Computed values

| Formula | Space group | Case | Theory | Remark | Result | observed |
|---|---|---|---|---|---|---|
| tetragonal Ba2TiVO6 | P4/mmm | - | r2SCAN | - | largest atom-resolved magnetic moment 0.80 Bohr magnetons; magnetization 0.09 T; abs(P(EF)) 100 %; energetic preference for ferromagnetism over the lowest-lying alternative ordering 10 meV per magnetic atom | - |
| RbCa2InBr6 | P21/m | - | r2SCAN+rVV10 | - | ΔHf -1.95 eV per atom | - |
| CsTl4FeO4 | I-4 | - | PBE | - | largest atom-resolved magnetic moment 3.41 Bohr magnetons; magnetization 0.00 T; energetic preference for ferromagnetism over the lowest-lying alternative ordering -3 meV per magnetic atom | - |
| hexagonal Li2Ni12P7 | P-6 | - | r2SCAN | - | ΔHf -0.61 eV per atom | - |
| tetragonal Ir3Si | I4/mcm | compare: mixture | PBE | - | volume per atom (PBE) 13.99 Å3/atom; formation energy (DFT-PBE) -0.373 eV per atom | formation enthalpy -36.7 kcal/mol (298 K) |
| monoclinic magnesium diarsenate | Cm | - | r2SCAN+rVV10 | - | bulk modulus B 90 GPa | - |
| tetragonal RbBa3O3 | I4/mmm | - | r2SCAN | - | ΔHf -2.26 eV per atom | - |
| Ti13Al3H4 | Im-3m | - | r2SCAN | - | magnetic moment per atom 0.00 μB per atom | - |
| NiSO4 | Cmcm | - | r2SCAN+rVV10 | - | largest atom-resolved magnetic moment 1.68 Bohr magnetons; magnetization 0.00 T; energetic preference for ferromagnetism over the lowest-lying alternative ordering -17 meV per magnetic atom | ordered moment 2.1 μB (CrVO4 type, for Ni, neutron diffraction) |
| cubic Sr4Fe3PtO12 | Im-3m | - | PBE | - | largest atom-resolved magnetic moment 2.86 Bohr magnetons; magnetization 0.59 T; abs(P(EF)) 95 %; energetic preference for ferromagnetism over the lowest-lying alternative ordering 60 meV per magnetic atom | - |
| layered perovskite dipotassium nickel tetrafluoride | - | element: Ni | PET-OMat, harmonic (on a structure that the potential relaxed and DFT didn't) | - | lowest Γ-point optical phonon frequency from a machine-learned potential (negative if imaginary) 106 cm⁻¹; maximum phonon frequency at Γ from a machine-learned interatomic potential (no NAC) 414 cm⁻¹; minimum phonon frequency over cell-doubling q-points with a machine-learned interatomic potential (negative values denote imaginary frequencies) 45 cm⁻¹; imaginary soft-mode frequency from an ML potential (most negative value, 0 if none) 0 cm⁻¹; upper limit of the phonon spectrum predicted by an ML potential 497 cm⁻¹; first moment of the normalised phonon DOS from a machine-learned potential 202 cm⁻¹ | - |
| monoclinic BaFe2SeS3 | Cm | - | r2SCAN | - | calculated bandgap energy 1.17 eV | - |
| Pb3FeAs8O24 | P2/m | - | r2SCAN+U | - | ρ_calc 6.32 g/cc; ΔE vs. competing phases 26 meV per atom | - |
| ZrPbGeTe | P4/nmm | - | r2SCAN | - | magnetic moment per atom 0.00 μB per atom | - |
| cubic GdB9 | Pm-3m | - | r2SCAN | - | ΔHf 1.40 eV per atom | - |
| orthorhombic Cr2S2IBr | Pmm2 | - | r2SCAN+rVV10 | - | largest atom-resolved magnetic moment 2.81 Bohr magnetons; magnetization 0.49 T; energetic preference for ferromagnetism over the lowest-lying alternative ordering 0.0 meV per magnetic atom | - |
| Ba4CdS5 | I4/m | - | r2SCAN | - | ρ_calc 4.47 g/cc; ΔE vs. competing phases 115 meV per atom; cohesive energy (E_coh) 4.40 eV per atom | - |
| stibivanite (VSb2O5) | C2/c | - | r2SCAN+U+rVV10 | - | largest atom-resolved magnetic moment 0.69 Bohr magnetons; magnetization 0.00 T; energetic preference for ferromagnetism over the lowest-lying alternative ordering -3 meV per magnetic atom | - |
| rhombohedral barium fluorozirconate | R-3 | - | PBE | - | average volume per atom 16.0 Å3/atom | BaZrF6 (Cmme): volume 15.02 Å³/atom (293 K, diffraction) |
| hexagonal K2Ge4O9 | P63/m | - | G0W0 with the Bethe-Salpeter equation (from r2SCAN) | estimated for the indirect exciton, with the direct one at 5.51 eV | calculated optical band gap (G0W0-BSE) 5.30 eV | - |
| trigonal CdPdCl6 | P-31c | - | r2SCAN+rVV10 | - | calculated min. direct gap 1.71 eV | - |
| rhombohedral Ag3Zn2Cl10 | R-3 | - | r2SCAN+rVV10 | - | magnetic moment per atom 0.20 μB per atom | - |
| triclinic Ca2Hf3Ta2O13 | P1 | - | r2SCAN with spin-orbit coupling | - | ΔE_valley (VBM, r2SCAN) 0.000 meV | - |
| NiCoFe4O8 | C2/m | - | PBE0 | - | PBE0 band gap 3.02 eV | - |